We ran r²SCAN on orthorhombic Sr4TlGe3 (Imm2) and found that its magnetization M is 0.00 μB/atom.
We ran r²SCAN on hexagonal Hf3Mo3SiSb2 (P-62m) and found that its calculated energy gap is 0.00 eV.
When cubic LiBeGe (F-43m) is calculated with anisotropic Eliashberg theory in PBEsol, the anisotropic Eliashberg Tc is 2.9 K.
When cubic Li2RhSn (F-43m) is calculated with anisotropic Eliashberg theory in PBEsol, the anisotropic Eliashberg Tc is 0.1 K.
We ran r2SCAN+rVV10 on orthorhombic sodium trifluoroberyllate (NaBeF3) (C2221) and found that its lowest zone-center optical phonon frequency is 84 cm-1 and its highest Γ-point phonon frequency including LO–TO splitting is 1063 cm-1.
We ran r2SCAN+rVV10 on tetragonal tantalum dioxyfluoride (TaO2F) (P4/mmm) and found that its volume per atom is 15.0 Å3/atom.
We ran GGA-PBEsol on tetragonal CaTl2Pb (P4/mmm) (wavelength: 633, thickness: 10) and found that its C* (CIE L*C*h) is 4, its total solar absorptance of a smooth, flat surface is 19 %, its T_vis (daylight, 10 nm thick film) is 28 %, its energy width of the hyperbolic regime is 0.00 eV and its reflectance difference between polarizations at 633 nm is 3 points.
Measurements on MoS2 (R3m) find a volume of 17.68 Å³/atom (diffraction). We ran r2SCAN+rVV10 on 1T-molybdenum disulfide and found that its volume per atom is 17.9 Å3/atom.
When Ac2PdTl4In4 (P4/mmm) is calculated with anisotropic Eliashberg theory in PBEsol, the anisotropic Eliashberg Tc is 0.5 K.
When monoclinic cesium yttrium pyrophosphate (CsYP2O7) (P21/c) is calculated with HSE, the calculated energy gap is 6.94 eV.
We ran r²SCAN on rhombohedral AuAlO2 (R-3m) and found that its magnetization M is 0.00 μB/atom.
When trigonal Ba2NiTiO6 (P-3m1) is calculated with the Bethe-Salpeter equation (on r2SCAN's bands), the Bethe-Salpeter binding energy Eb of the first singlet exciton is 1.429 eV, the E(first non-dark singlet) − E(S1) is 659 meV and the exciton singlet–triplet splitting is 487.6 meV.
We ran r²SCAN on cotunnite-type lead fluoride and found that its magnetization M is 0.00 μB/atom.
We ran r²SCAN on tetragonal gallium tantalate (GaTaO4) (I41md) and found that its formation energy is -2.65 eV atom⁻¹.
When orthorhombic Lu3Ru2Ge3 (Cmcm) is calculated with r²SCAN, the degree of current spin polarization (negative when minority-spin dominated) is 0.0 %, the minimum plasma energy ħω_p over all directions is 1.71 eV, the maximum directional plasma frequency ωp,max is 2.98 eV, the bulk resistivity times mean free path, ρ0λ is 33.3 10⁻¹⁶ Ω m², the ρ0λ along the optimal transport axis is 21.0 10⁻¹⁶ Ω m² and the worst-axis ρλ product is 55.7 10⁻¹⁶ Ω m².
When monoclinic KBiO2 (C2/c) is calculated with rev-vdW-DF2, the magnetization M is 0.00 μB/atom.